Q: What does DFT (LDA) give for MgPd2Ga2Sn (R3m)?
A: The theoretical energy gap is 0.00 eV.

Q: What does DFT-r2SCAN give for MgAl2Se4 (R-3m)?
A: The theoretical energy gap is 1.73 eV.

Q: What does DFT-r2SCAN give for DyPdTl (P-62m)?
A: The volume is 21.9 Å³ per atom.
Experiment gives it a volume of 21.39 Å³/atom (diffraction).

Task: estimate the r²SCAN+rVV10 result for RaSeS (P-1).
Answer: ρ 5.57 g/cc, energy relative to the most stable decomposition products 18 meV/atom and E_coh 4.05 eV atom⁻¹